Task: estimate the vdW-DF-cx result for LaPO4 (P21/c).
Answer: cell length a 6.482 Å, b-axis length 7.068 Å, cell length c 8.270 Å and interaxial angle β 126.52 °
Experimentally, it has a = 6.839, b = 7.075, c = 6.508 Å (monazite, P21/n setting, powder XRD, on the paper's own axes).